Computed values

* trigonal In2GaPAs2 (P3m1), uniaxial [0001] strain of +1%: HSEsol calculated direct gap Eg,dir 0.560 eV
* rhombohedral LiNbSe3 (R-3c), 1 GPa: DFT-r2SCAN mean density of states in a window of roughly ±0.2 eV centred on EF 0.128 states/eV per atom
* tetragonal Cs2Rb2Cl3Br (P4mm): DFT-PBE (remark: without LO-TO splitting) highest-frequency Γ mode without LO–TO splitting 129 cm^-1
* tetragonal Cs2AgInBr6 (P4/mmm): DFT-PBEsol enthalpy of formation -1.3 eV atom⁻¹
* CrSeO6 (Pmma): PET-OMat-S (machine-learned potential) lowest zone-center optical phonon frequency (negative if imaginary) -466.5 cm^-1
* hexagonal Pd2Si (P63/mmc), 4.5 GPa: DFT-r2SCAN ΔV/V0 -2.373 %
* Mo5B2Si (T2): MACE-MPA-0 (machine-learned potential) volume 13 Å3/atom [lab value: volume = 12.46 Å³/atom (diffraction)]
* orthorhombic CdPbS2 (Pmmn): DFT-PBEsol volume 23 Å3/atom
* FeCoPtNi (Pmmm): DFT (LDA) net magnetization 1.3 μB/atom [lab value: Fe0.25Co0.25Ni0.25Pt0.25 (alloy, Fm-3m): saturation moment per atom = 1.456 μB (50 K, isothermal magnetization curve)]
* HfVS3Se, two-dimensional (2D) nanosheet: DFT-PBEsol (remark: doubtful) electron work function 5.6 eV
* tetragonal ZrS2 (I41/amd): DFT-PBEsol (remark: doubtful: it includes the strain energy of another functional's geometry) energy relative to the P42/nmc phase -77.18 meV per atom
* In2AlAs3 (P3m1), on the lattice of In2AlSb3: PET-OMat-S (machine-learned potential) G_Hill 22.15 GPa, VRH-averaged elastic modulus E 45.03 GPa, C11 44.99 GPa, C12 1.57 GPa, C13 -0.88 GPa, C33 50.15 GPa
* rhombohedral GeScSbTe4 (R3m): PW91 calculated energy band gap 0.0 eV
* cubic TiPtGe (F-43m), at the lattice parameters of HfPtGe: GW (G0W0@PBE) calculated energy band gap 1.1 eV
* cubic Ru (Fm-3m): DFT-r2SCAN bulk modulus B0 333 GPa [lab value: Ru (hcp, P63/mmc): bulk modulus = 319.1 GPa (powder, 300 K, XRD compression curve to 151 GPa)]
* rhombohedral Zr4HfCN4 (R3m): DFT-PBEsol density 8.520 g cm⁻³, mean distance to the closest neighbouring atom 2.266 Å, cell parameter a 3.232 Å, c-axis lattice parameter 39.51 Å, mean Zr-site bond distance (CN = 6) 2.296 Å
* orthorhombic GeSbSe (Pnna), +0.75% (001) biaxial strain: PET-OMAD-S+D3(BJ) (machine-learned potential) strain energy per atom 0.548 meV per atom, average in-plane stress (tensile positive) 0.433 GPa
* orthorhombic InGa2AlSb4 (Pmm2), 6 GPa: DFT-PBEsol lowest zone-center optical phonon frequency (negative if imaginary) 18.08 cm^-1
* 2H-CuAlO2 (P63/mmc), -3.6% (0001) biaxial strain: DFT-r2SCAN calculated direct gap Eg,dir 2.703 eV
* tetragonal Sr2FeNbO6 (P4/mmm): DFT-PBEsol net magnetization 0.4 μB/atom
* Cd2HgS2Se (P3m1), +1.6% biaxial strain in the (0001) plane, other dimensions held: DFT-PBE strain energy per atom 4.223 meV per atom, average in-plane stress (tensile positive) 1.680 GPa
* AlIn3As4 (P-43m): DFT-HSE06 calculated energy band gap 0.8 eV
* hexagonal Ni4Bi3Sb (P-6m2), at the lattice parameters of Pd4Bi3Sb: DFT-r2SCAN calculated energy band gap 0.0 eV
* B3 ZnO, -3% (110) biaxial strain: DFT-PBEsol (remark: doubtful) mean electronic dielectric constant ε∞ 6.237, long-wavelength index of refraction (isotropic average) 2.498 [lab value: unstrained ZnO (P63mc): refractive index = 2 (visible); unstrained ZnO (wurtzite, P63mc): electronic permittivity = 3.75]
* corundum V2O3 (R-3c): DFT-PBE (remark: doubtful) mean density of states in a window of roughly ±0.2 eV centred on EF 0.264 states/eV per atom, electron spin polarization in an energy window around EF 30.08 %
* PdSi (P213): DFT-PBE mean density of states in a window of roughly ±0.2 eV centred on EF 0.331 states/eV per atom, G_Hill 24.21 GPa, VRH-averaged elastic modulus E 68.91 GPa, C11 167.1 GPa, C12 140.2 GPa, C44 35.89 GPa
* TiTa8AlC6 (P-6m2), -1.2% biaxial strain in the (0001) plane: MACE-MPA-0 (machine-learned potential) volume 13 Å3/atom
* hexagonal InGaSe2 (P-6m2): SevenNet-l3i5+D3(BJ) (machine-learned potential) enthalpy of formation -0.5 eV atom⁻¹
* cubic perovskite CaTiO3, 2.5 GPa: DFT-PBEsol G_Hill 114.4 GPa, VRH-averaged elastic modulus E 288.3 GPa, C11 387.1 GPa, C12 106.2 GPa, C44 99.76 GPa, VRH Poisson's ratio 0.260 [lab value: CaTiO3 (perovskite, Pnma): shear modulus = 104 GPa (isotropic aggregate); CaTiO3 (perovskite, Pnma) at ambient pressure: Poisson's ratio = 0.25]
* rhombohedral InGaSe2Te (R3m): PBE+D3(BJ) density of states at the Fermi level 0.299 states/eV per atom
* CdHgSSe (P3m1), -0.75% uniaxial strain along [11-20]: DFT-PBE average lateral strain 0.267 %
* trigonal VTaNb2N4 (P3m1): DFT-r2SCAN mean density of states in a window of roughly ±0.2 eV centred on EF 0.093 states/eV per atom